Cd3MgSe3Te (space group P3m1) | HSE06 hybrid DFT | calculated Eg (direct): 1.151 eV | harmonic mean of the directional hole effective masses: 0.337 mₑ
BiLi4K2Sb (space group Pmm2), uniaxially strained by -0.75% along [001] | mTASK | calculated Eg (direct): 3.235 eV
SrCaTi2O6 (space group Imm2) | HSE03+SOC | calculated Eg (direct): 3.546 eV
GaAl2P3 (space group I-4m2) | DFT (PBEsol) | calculated Eg (direct): 1.722 eV
BiCdRbI6 (space group P312), pressurized to 6 GPa | HSE06 hybrid DFT | calculated Eg (direct): 3.254 eV
AuNaRb3ICl2 (space group Pm) | PBEsol+D3(BJ) | calculated Eg (direct): 3.169 eV
NaBrCl2 (space group R-3m) | r2SCAN meta-GGA (remark: doubtful: it relaxed to a cell whose proportions differ from the given one's by over 8%) | calculated Eg (direct): 2.565 eV
Hg2Cd2MgSe5 (space group R3m) | r2SCAN meta-GGA | calculated Eg (direct): 0.379 eV
Cu3AsS4 (space group P-43m), -2% uniaxial strain along [110] | HISS (remark: doubtful) | calculated Eg (direct): 1.433 eV; vs expt.: unstrained Cu3AsS4 (Pmn21): smallest direct gap 1.44 eV (optical and photocurrent spectra)
Zr2SiGeO8 (space group I-4m2) | rev-vdW-DF2 | calculated Eg (direct): 5.013 eV
KNaSr2Br6 (space group R3) | PBEsol+D3(BJ) | calculated Eg (direct): 4.370 eV
Zn2GeSiSb3P (space group P1), constrained to the Zn2GeSiSb3As lattice | HSE06 hybrid DFT | calculated Eg (direct): 0.924 eV